LDA run on Cd₂SeTe(112̄0) slab [P3m1], 8.9 Å slab (remark: doubtful: it includes the strain energy of another functional's geometry) finished: surface energy = 0.3 J/m2
LDA run on Zn₃SSe₂(100) slab [Cmc2₁], 5.9 Å slab finished: ionization potential = 6.3 eV
revTPSS run on Ru₂Pt [R32], Ni-for-Pt substitution (NiPt), doped with 25% nickel finished: density of states within about 0.4 eV of the Fermi level = 1.113 states/eV per atom
PBEsol run on SnSi₅C₆ [P3m1], Sb-for-Sn substitution (SbSn), substitution level 1/4 finished: substitution energy = 1.3 eV
RPBE run on lonsdaleite germanium(0001) slab, hydrogen-terminated film, 6.7 Å thick finished: electron affinity = 3.6 eV
HSE06@PBE run on LaYO₃ (lanthanum yttriate) [P3m1], (112̄0) facet, 7.6 Å slab finished: computed band gap = 4.3 eV
PBEsol run on Al₂AsSb [P3m1], Sn-for-Sb substitution (SnSb), substitution level 1/9 finished: computed gap between filled and empty levels = 0.000 eV
r²SCAN+D3(BJ) run on rock-salt RbCl [Fm-3m], (001) surface, 9.8 Å film finished: electron affinity = 0.8 eV [measured: RbCl (Fm-3m): electron affinity 0.5 eV (film, photoelectric yield with synchrotron radiation)]
HSE06@PBE run on LiNbO3-type lithium metatantalate finished: computed band gap = 5.6 eV [measured: band gap 4.53 eV (powder, diffuse reflectance)]
LDA run on Y₂O₃ (yttrium sesquioxide) [Pbcn], (010) facet, 11.6 Å slab finished: electron affinity = 2.6 eV [measured: Y2O3 (Ia-3): electron affinity 1.84 eV]
PBE0 run on HfTiGe₂O₈ [Immm], neutral vacant O site (VO) (next to 1 Ge, 1 Hf and 1 Ti), 36-atom supercell finished: computed widest gap near the Fermi level = 3.254 eV, computed gap between filled and empty levels = 3.254 eV
PBEsol run on TaNSe [P4/nmm] finished: bulk modulus = 197 GPa
rev-vdW-DF2 run on WSSe [P3̄m1], ultrathin sheet, 1L finished: computed smallest direct gap = 1.772 eV [measured: WSSe (alloy, P63/mmc): optical gap 1.77 eV (1 layer, micro-photoluminescence peak)]
PBEsol run on MnFe(110) slab [P4/mmm], 3.4 Å slab (remark: doubtful) finished: surface energy = 3.7 J/m2
PBEsol run on TaAs₂ (tantalum diarsenide) [C2/m], (110) facet, 9.3 Å slab finished: mean distance to the nearest neighbour = 2.592 Å, distance between the film's outermost nuclei = 8.532 Å, shortest distance between two atoms = 2.433 Å
LDA run on CaNiPI [R3m], sheet, 2 layers finished: computed band gap = 0.0 eV
PBEsol run on Ge₂Sb₂S₂Te₃ [Cm] finished: mean distance from S to its 5 nearest neighbours = 2.830 Å
PBE+D3 run on BaSrAu₄O₈ [I4̄] finished: formation energy = -1.2 eV/atom
PBEsol run on RuIr(110) slab [P4/mmm], 9.5 Å slab finished: surface energy = 3.5 J/m2
PET-OMat-S (machine-learned potential) run on TiMoAl₆ [C2/m] finished: formation energy = -0.4 eV/atom
PBE run on MnFeNi2 [P4/mmm] (remark: doubtful) finished: density of states within about 0.4 eV of the Fermi level = 0.902 states/eV per atom, spin polarisation near the Fermi level = -33.17 %
PBE run on MoP (molybdenum monophosphide) [Amm2], neutral P self-interstitial (Pᵢ), 32-atom supercell at +2% (101̄0) epitaxial strain finished: density of states within about 0.4 eV of the Fermi level = 0.458 states/eV per atom
HSE06@PBE run on LiBO₂ (lithium metaborate) [P2₁/c] finished: computed band gap = 7.5 eV [measured: optical gap 7.56 eV (vacuum-UV transmission cutoff)]
optB88-vdW run on C54 titanium disilicide(100) slab [Fddd], 3.6 Å slab finished: work function = 4.1 eV [measured: TiSi2 (Fddd): work function 3.95 eV]
r²SCAN run on Li₂TaNbO₆ [R3], neutral vacant Li site (VLi) (site 1 of 2), 40-atom supercell finished: mean outward shift of the defect site's first shell of neighbours = 0.112 Å, largest shift of a host atom = 0.151 Å
PET-OMat-S (machine-learned potential) run on BeZnSTe [Cm] finished: lowest optical phonon at the zone centre (negative if imaginary) = 52.02 cm⁻¹
PET-MAD-S 1.6 (machine-learned potential) run on Ti₃TaSi₈ [Cm], Hf-for-Ti substitution (HfTi) (site 1 of 2), substitution level 1/6 finished: substitution energy = 0.1 eV
PBE run on full-Heusler VCo₂Sn finished: largest spin moment on one atom = 1.114 μB
PW91 run on Re₂Cr(0001) slab [P3̄m1], 13.1 Å slab (remark: doubtful: it includes the strain energy of another functional's geometry) finished: surface energy = 2.2 J/m2
PBEsol run on ZnCd₂F₂Br₄ [I4/mmm] finished: volume = 29 Å³/atom
MACE-MPA-0+D3(BJ) (machine-learned potential) run on InGaAl₂O₆ [Cm] finished: transverse speed of sound in a polycrystal = 3.193 km/s, elastic Debye temperature = 481.8 K
LDA run on CsCl-type MnRh(110) slab, 4.2 Å slab finished: work function = 5.0 eV